orthorhombic ordered ZrHf1.5Ti0.5O (Imm2) was studied in vdW-DF2, where its formation energy from the elements equals -1.45 eV/atom.
orthorhombic Sr2BiInS5 (Cmc21) was studied in GGA-PBEsol, where its static dielectric constant equals 23.9.
rhombohedral BeCd2ZnTe4 (R3m) ((0001) in-plane biaxial strain of +3%) was studied in PET-OMAD-S (machine-learned potential), where its energy relative to the unstrained structure equals 12.11 meV atom⁻¹ and its mean in-plane stress σ∥ (positive = tensile) equals 2.155 GPa.
α-divanadium pentoxide (Pmmn) (uniaxial [010] strain of +3%) was studied in GGA-PBEsol, where its volume equals 12.5 Å³ per atom. Experimentally, unstrained V2O5 (Pmmn) has a volume of 12.80 Å³/atom (292 K, diffraction).
Within GGA-PBEsol, tetragonal rubidium zinc bromide (I4/mmm) is found to have a lowest optical-branch frequency at the BZ center (negative for an imaginary mode) of 40.15 cm⁻¹.
tetragonal LuCoSi (P4/nmm) was studied in WC, where its near-Fermi-level density of states (DOS, window half-width ≈ 0.2 eV) equals 0.755 states/eV per atom.
Within r²SCAN, monoclinic Sn5GeSi3C (Cm) ((001) in-plane biaxial strain of -4.5%) is found to have a lowest optical-branch frequency at the BZ center (negative for an imaginary mode) of 49.12 cm⁻¹.
full-Heusler TaFe2Al (at 8 gigapascals) was studied in DFT-LDA, where its volume equals 11.8 Å³ per atom.
tetragonal BeMgZn2Te4 (P-42m) was studied in PBEsol+U+D3(BJ)-ATM, where its incompressibility equals 52 GPa.
orthorhombic Ca2Pt5AuAl4 (Cmmm) was studied in r²SCAN, where its volume equals 17.9 Å³ per atom.
monoclinic La4GePTe2 (P2/m) was studied in GGA-PBEsol, where its near-Fermi-level density of states (DOS, window half-width ≈ 0.4 eV) equals 0.344 states/eV per atom.
tetragonal magnesium telluride (P42/mnm) (at 0.5 gigapascals) was studied in r²SCAN (remark: without LO-TO splitting), where its highest-frequency Γ mode without LO–TO splitting equals 281 cm⁻¹.
tetragonal BaMgAsBr (P4/nmm) was studied in GGA-PBEsol, where its lowest optical-branch frequency at the BZ center (negative for an imaginary mode) equals 47.12 cm⁻¹, its average electronic part of the relative permittivity equals 7.322 and its direction-averaged n(0) equals 2.706.
Within rVV10, orthorhombic ordered LuScS2Br1.5Cl0.5 (Fmm2) is found to have a formation energy from the elements of -2.14 eV/atom.
hexagonal NbCd2 (P6/mmm) was studied in HSE, where its incompressibility equals 113 GPa.
PdNiSn2 (P4/mmm) was studied in r²SCAN, where its theoretical density equals 9.702 g/cm³, its mean nearest-neighbor separation equals 2.789 Å, its unit-cell parameter a equals 3.189 Å, its unit-cell parameter c equals 6.773 Å and its avg. NN distance at the Sn site (13 neighbors) equals 2.962 Å.
tetragonal Ba2Y2LiAg3 (I4mm) (uniaxial [001] strain of -1%) was studied in LAK, where its calculated bandgap equals 0.00 eV.
rhombohedral Ga5N2As2Sb (R3m) was studied in HISS, where its calculated bandgap equals 0.00 eV.
Ag2AuSn2 (P3m1) was studied in PET-OMat-S (machine-learned potential), where its C11 equals 61.82 GPa, its C12 equals 76.21 GPa, its C13 equals 54.47 GPa, its C33 equals 79.27 GPa and its C44 equals 3.69 GPa.
Within MACE-MPA-0 (machine-learned potential), monoclinic Ti2Si2O7 (C2/m) is found to have a lowest optical-branch frequency at the BZ center (negative for an imaginary mode) of 92.55 cm⁻¹.
wurtzite beryllium monoxide (P63mc) was studied in DD-RSH-CAM, where its calculated bandgap equals 11.70 eV. When BeO (P63mc) is measured, the band gap is 10.6 eV.
Within AM05, rhombohedral AlB6N4P3 (R3m) ((0001) in-plane biaxial strain of -1.5%) is found to have a near-Fermi-level density of states (DOS, window half-width ≈ 0.4 eV) of 0.053 states/eV per atom.
tetragonal TiRhCu (I4mm) was studied in GGA-PBEsol, where its near-Fermi-level density of states (DOS, window half-width ≈ 0.2 eV) equals 0.508 states/eV per atom, its average band velocity magnitude at EF equals 2.801 10⁵ m/s, its unscreened plasma energy averaged over polarisation directions equals 3.182 eV, its ωp (basal plane) equals 3.196 eV, its c-axis Drude plasma frequency equals 3.155 eV and its direction-averaged ρλ equals 19.78 10⁻¹⁶ Ω m².
Within PET-MAD-S 1.6+D3(BJ) (machine-learned potential), trigonal ordered Cd0.375Hg0.25Zn0.375S (P3m1) is found to have a Voigt–Reuss–Hill shear modulus of 18.39 GPa, a modulus of elasticity (Hill average) of 50.43 GPa, a C11 of 86.31 GPa, a C12 of 52.28 GPa, a C13 of 48.09 GPa and a C33 of 120.0 GPa.